First-principles data

In the lab, Cs2PbSnI6 (alloy, Pnma) shows a band gap of 1.35 eV (film, optical absorption onset). According to HSE06@PBE, Cs2PbSnI6 (Pmc21) has a computed minimum vertical band gap of 2.774 eV.

At the HSE06@PBE level, SiGe (Cm) (+0.8% biaxial strain in the (001) plane) shows a computed minimum vertical band gap of 1.147 eV.

Experimentally, ZnSe (P63mc) has a band gap of 2.8 eV (wurtzite, 0 K, direct). At the PBE0@PBE level, wurtzite ZnSe (P63mc) shows a computed minimum vertical band gap of 2.878 eV.

According to HSE06@PBE, InAl2As2Sb (Cm) has a computed minimum vertical band gap of 1.234 eV.